{"compound": "cubic Mn2PtIn", "space_group": "F-43m, cubic", "system": "in the unit cell of Mn2CoIn", "method": "SOGGA", "net magnetization [μB/atom]": 0.16, "experimental value": "unstrained Mn2PtIn (inverse tetragonal Heusler, I-4m2): saturation moment per atom = 0.4 μB (1.8 K, magnetometry)"}
{"compound": "rhombohedral Hf5C4O", "space_group": "R-3m, rhombohedral", "system": "uniaxially strained by -3% along [11-20]", "method": "SOGGA", "mean density of states in a window of roughly ±0.2 eV centred on E_F [states/eV per atom]": 0.279}
{"compound": "rhombohedral K2BaSnI6", "space_group": "R3, rhombohedral", "system": "under an applied pressure of 1 GPa", "method": "SCAN0", "theoretical direct band gap [eV]": 4.494}
{"compound": "orthorhombic Bi5As4Te", "space_group": "Immm, orthorhombic", "system": "under an applied pressure of 1 GPa", "method": "r2SCAN meta-GGA", "atomic volume [Å3/atom]": 27.9}